Calculated properties

At the PBE level, Ga4Al2P3Sb3 [P-4m2] (remark: doubtful: the gap is so narrow that the bands may be inverted) shows an average electron effective mass of 0.05 m_e.
At the PBEsol level, Ga4P2AsSb [P-42m] shows a calculated band gap of 0.23 eV.
At the PBE+U level, Cs6FeCoO5 [Cm] shows an a of 7.538 Å, a unit-cell parameter b of 12.53 Å, a cell length c of 7.446 Å and a β (conventional cell) of 96.40 deg.
According to PBE0@PBE, calcium difluoride [Fm-3m] (under 2.5 GPa pressure) has a calculated minimum direct band gap of 10.81 eV. In experiments on CaF2 (Fm-3m) at ambient pressure, the smallest direct gap is 12.1 eV (far-UV reflectance).
According to r2SCAN, ordered Hf0.6Zr0.4N [R-3m] (under uniaxial strain of +1% in the [1-100] direction) has a mean atomic volume of 11.8 Å³/atom.
At the rSCAN level, neodymium dioxide [Fm-3m] (under 4 GPa pressure) shows an average DOS within approximately ±0.2 eV of the Fermi level of 1.739 states/eV per atom, a mean magnitude of the group velocity on the Fermi surface of 0.894 10⁵ m/s, a degree of spin polarisation around E_F of 99.93 % and a maximum local spin moment of 2.205 Bohr magnetons.
At the r2SCAN+D3(BJ)-ATM level, Ba4CaZr5O15 [Cmmm] shows a calculated minimum direct band gap of 3.860 eV.
According to PET-OMat-S (machine-learned potential), ordered Ga0.75Al0.25N [Cm] has a mean atomic volume of 11.5 Å³/atom.
At the r2SCAN level, Ti3MoN2 [Imm2] (-3% biaxial strain in the (100) plane) (remark: doubtful: the average over energy may be far from the value at the Fermi level itself, and can even change the other way) shows an average DOS within approximately ±0.2 eV of the Fermi level of 0.609 states/eV per atom.
According to PBE, NaMgAs [P4/nmm] (uniaxial [001] strain of +1.5%, laterally clamped) has a strain energy of 0.802 meV atom⁻¹ and a uniaxial stress (tension positive) of 0.900 GPa.
At the PBEsol level, CSiO4 [F-43m] shows a Poisson's ratio (Hill) of 0.330, a polycrystalline P-wave velocity of 11.38 km/s, a transverse sound velocity v_t of the polycrystalline aggregate of 5.735 km/s and a Debye temperature from elastic constants of 806.5 K.
According to PBEsol, GaAlPSb [Pmm2] (remark: doubtful: the gap is so narrow that the bands may be inverted) has an average electron effective mass of 0.15 m_e.
According to PBE, RuCo3Si8 [Cmmm] (remark: doubtful: it includes the strain energy of another functional's geometry) has an enthalpy of formation of -0.32 eV atom⁻¹.
At the PBEsol level, SbGa2BN4 [Cm] (at 5 GPa) shows a mean atomic volume of 10.6 Å³/atom.
At the PBEsol level, Hf2TiTaO8 [P2] (on the lattice of Hf2TiVO8) (remark: doubtful) shows an average DOS within approximately ±0.4 eV of the Fermi level of 0.310 states/eV per atom and a degree of spin polarisation around E_F of 62.77 %.
At the MACE-MPA-0 (machine-learned potential) level, NbZr2GeO8 [P-4m2] shows a mean atomic volume of 11.3 Å³/atom.